r2SCAN run on intermetallic Hf2MnNi in Fm-3m finished: net magnetization = 0.25 μB per atom
r2SCAN run on RuO(SO4) in C2/c finished: maximum local magnetic moment = 0.61 Bohr magnetons, magnetic polarization J = 0.00 T, energy by which FM order is favored over the best competing order = -78 meV per magnetic atom
r2SCAN+U run on CrVBO7 in P1 finished: E_f = -2.04 eV/atom
r2SCAN run on intermetallic Pd6BeTl2 in Fm-3m finished: bulk modulus B = 138 GPa
r2SCAN+U run on CsCoF4 (cesium cobalt fluoride) in P4/nmm finished: maximum local magnetic moment = 3.07 Bohr magnetons, magnetic polarization J = 0.00 T, energy by which FM order is favored over the best competing order = -106 meV per magnetic atom
r2SCAN run on PaCl4 (protactinium chloride) in I41/amd finished: maximum local magnetic moment = 0.92 Bohr magnetons, magnetic polarization J = 0.00 T, energy by which FM order is favored over the best competing order = -2 meV per magnetic atom
PBE run on intermetallic HfMo2 in Fd-3m finished: E_f = -0.16 eV/atom; vs experimental value: formation enthalpy = -19.2 kJ/mol (powder, high-temperature direct synthesis calorimetry)
r2SCAN run on LiCr5Se8 (lithium chromium selenide) in R3m finished: maximum local magnetic moment = 3.33 Bohr magnetons, magnetic polarization J = 0.59 T, Fermi-level spin polarization magnitude = 100 %, energy by which FM order is favored over the best competing order = 28 meV per magnetic atom